| compound | space group | system | functional | remark | result | lab value |
|---|---|---|---|---|---|---|
| beryllium hexaaluminate | P2_1/c, #14 | - | HSE06 hybrid DFT | - | lattice constant a 8.912 Å; b-axis length 13.804 Å; lattice parameter c 9.542 Å; beta 90.03 ° | - |
| CsCdInTe3 | C2/c, #15 | - | r2SCAN, corrected for spin-orbit coupling | - | formation enthalpy -0.81 eV/atom | - |
| LiBaB9O15 | R-3c, #167 | - | DFT (PBEsol) | - | V/N 11.5 Å3/atom | volume = 11.37 Å³/atom (293 K, diffraction) |
| potassium hydroxide | P2_1/c, #14 | - | DFT (PBEsol) | - | calculated energy gap 3.88 eV | - |
| vacancy-ordered double perovskite Cs2TeBr6 | Fm-3m | on the r2SCAN+rVV10 structure | LC-ωPBE | - | calculated minimum direct energy gap 6.97 eV | - |
| zinc-blende CdS | F-43m | - | HSE06 hybrid DFT | - | bulk modulus K 59 GPa | CdS (P63mc): bulk modulus = 64.3 GPa |
| iron phosphorus trisulfide | C2/m, #12 | - | HSE06 hybrid DFT | - | local spin moment on Fe 3.57 μB | ordered moment = 4.52 μB (monoclinic layered, single crystal, for Fe, 2 K, single-crystal neutron diffraction) |
| rock-salt rubidium chloride | - | - | HSEsol | - | isotropic shear modulus 8.66 GPa; polycrystalline elastic modulus E 22.2 GPa; effective isotropic Poisson ratio 0.283; C11 40.2 GPa; C12 5.6 GPa; C13 5.6 GPa | shear modulus = 7.4 GPa (polycrystal, 298 K), Young's modulus = 19.73 GPa (NaCl structure, polycrystal, 298 K, Voigt-Reuss-Hill average of single-crystal constants, from single-crystal elastic constants), Poisson's ratio = 0.3 (polycrystal, 298 K), C11 = 36.1 GPa (single crystal, 300 K), C12 = 6.1 GPa (rock salt, single crystal) |
| cubic thallium cadmium sulfate | - | - | r2SCAN+D3 | D3 may have made this false | bulk modulus K 31 GPa | - |
| BaFe2Se3 | Pnma, #62 | - | BLYP | - | speed of sound for longitudinal waves 2.74 km/s; transverse speed of sound 1.41 km/s; Debye temperature θD 148 K | Debye temperature = 183 K (polycrystal, calorimetric, T^3 term of a T^3 + T^5 fit to low-temperature heat capacity) |
| IrSe2 | Pnma | - | HSE06+D3 | - | formation enthalpy -0.51 eV/atom | - |
| hP12-tungsten diboride | - | - | optB88-vdW | - | bulk modulus K 317 GPa | bulk modulus = 349 GPa (powder, ultrasonic) |